Calculated properties

ordered NbS₁.₅Se₀.₅ (space group #156), (0001) plane strained biaxially by -2%; LDA; DOS within ~0.2 eV of EF 0.862 states/eV per atom
PtCrO₃ (space group #148); PBE+U; a 5.274 Å; c 14.10 Å
Cs2Cd3As2Se (space group P6/mmm); PET-OMat-S+D3(BJ) (machine-learned potential) (remark: doubtful: the cell is unstable against strain in DFT); elastic stiffness c11 15.97 GPa; elastic stiffness c12 19.84 GPa; elastic stiffness c13 10.45 GPa; elastic stiffness c33 25.38 GPa; elastic stiffness c44 16.68 GPa
MnZnOS (space group #156); PBE+U; electron band mass 0.16 mₑ
PbRu₂SnO₆ (space group #123); MACE-MPA-0 (machine-learned potential); elastic stiffness c44 50.23 GPa
4H-SiC, at p = 15 GPa; CHGNet 0.3.0 (machine-learned potential); average volume per atom 9.8 Å³ per atom; vs experimental value: SiC (R3m) at ambient pressure: volume 10.34 Å³/atom (diffraction)
MgPd₃ (space group #65), under uniaxial strain of -1.2% in the [001] direction; vdW-DF-C09 (remark: doubtful: the average over energy may be far from the value at the Fermi level itself, and can even change the other way); DOS within ~0.2 eV of EF 0.672 states/eV per atom; average electron speed at the Fermi level 4.231 10⁵ m/s
K₃ScCl₆ (space group #225); LDA; average volume per atom 27.9 Å³ per atom